Simulation summary

| Crystal | Symmetry | System | Theory | Volume [Å³/atom] | measured |
|---|---|---|---|---|---|
| chalcopyrite Ga₀.₅Al₀.₅As | - | - | GFN1-xTB (tight binding) | 22.8 | - |
| CdZn2S3 | I-4m2 | - | PBEsol | 21.0 | - |
| AlBAs2 | R3m | +1.6% biaxial strain in the (0001) plane | MACE-MPA-0 (machine-learned potential) | 19.4 | - |
| MgGeN₂ | R3m | biaxially strained by +0.75% in the (0001) plane | PBE | 12.6 | - |
| CuAl | P2/m | - | LDA | 12.8 | CuAl (C2/m): volume = 14.03 Å³/atom (diffraction) |
| RuNbN | P4/nmm | - | LDA | 12.3 | - |
| half-Heusler TiPtSn | - | - | PET-OMat-S (machine-learned potential) | 20.2 | volume = 19.48 Å³/atom (diffraction) |
| nickeline (NiAs) | - | at a pressure of 8 GPa | PBEsol | 13.3 | NiAs (P63/mmc) at ambient pressure: volume = 14.07 Å³/atom (diffraction) |
| Nb₂CGa MAX phase | P6₃/mmc | - | BLYP | 15.2 | - |
| A15 Mo₃Ge | - | - | LAK | 15.6 | - |
| MoCu | P4/mmm | - | r²SCAN+SOC | 13.6 | - |
| AlAs | - | - | PBE+D3 | 23.1 | volume = 22.67 Å³/atom (diffraction) |
| IrRhCu2 | P3m1 | - | r2SCAN | 13.0 | - |
| NiPd | I4₁/amd | - | EAM (force field) | 13.1 | - |
| GaP | - | - | LDA | 19.6 | volume = 20.24 Å³/atom (diffraction) |
| MgSiO₃ ilmenite | - | at a pressure of 3 GPa | PBEsol | 8.7 | MgSiO3 (R-3) at ambient pressure: volume = 8.75 Å³/atom (diffraction) |
| RuCu₂Al | Fm-3m | - | PBEsol | 12.5 | - |
| CoAl₄ | I4/m | - | PBEsol | 13.9 | - |
| cubic CdS | F-43m | biaxially strained by +2.25% in the (110) plane | PBEsol | 25.2 | unstrained CdS (F-43m): volume = 24.81 Å³/atom (diffraction) |
| WP | I4₁md | - | PBEsol | 14.3 | WP (Pnma): volume = 14.39 Å³/atom (diffraction) |
| zinc-blende ZnS | F-43m | - | LDA | 18.5 | volume = 19.78 Å³/atom (diffraction) |
| D022 NbPd3 | I4/mmm | - | PBE | 15.6 | volume = 15.01 Å³/atom (diffraction) |
| w-BN | - | at a pressure of 5 GPa | MACE-MPA-0 (machine-learned potential) | 5.8 | BN (F-43m) at ambient pressure: volume = 5.91 Å³/atom (diffraction) |
| ordered Zn₀.₂₅Cd₀.₇₅Te | P-43m | - | PBEsol | 32.6 | - |
| antiperovskite Ca3PbO | Pm-3m | - | PBE | 23.2 | volume = 22.77 Å³/atom (diffraction) |
| cubic SrF2 | Fm-3m | at 20 GPa | SCAN | 13.5 | SrF2 (Fm-3m) at ambient pressure: volume = 15.54 Å³/atom (diffraction) |
| WMoB | P3m1 | - | LDA | 12.4 | - |
| CsAu | Pm-3m | - | PET-OMat-S (machine-learned potential) | 41.8 | volume = 38.60 Å³/atom (293 K, diffraction) |
| HfMo₃N₄ | P-6m2 | - | PET-MAD-S 1.6 (machine-learned potential) | 10.3 | - |
| sphalerite-type CdSe | - | biaxially strained by -1.6% in the (001) plane | PBEsol | 28.0 | unstrained CdSe (P63mc): volume = 28.05 Å³/atom (diffraction) |
| cassiterite (SnO₂) | - | biaxially strained by +2.25% in the (001) plane | PBE | 13.0 | unstrained SnO2 (P42/mnm): volume = 11.92 Å³/atom (diffraction) |
| NaCl-type HfC | - | - | RPBE | 12.8 | - |